{"formula": "Cs3CuTeS9", "sg": "Cmce, #64", "xc": "self-consistent phonons (a learned potential corrected by r²SCAN+rVV10, on DFT's structure as the potential relaxed it when warm)", "volume at 300 K by SCPH in a potential corrected to r2SCAN [Å³ per atom]": 30.04, "anharmonicity σ at 300 K by SCPH in a potential corrected to r2SCAN+rVV10": 0.29, "anharmonicity σ, without zero-point motion, at 300 K by SCPH in a potential corrected to r2SCAN": 0.29, "expt.": "volume 29.61 Å³/atom (diffraction)"}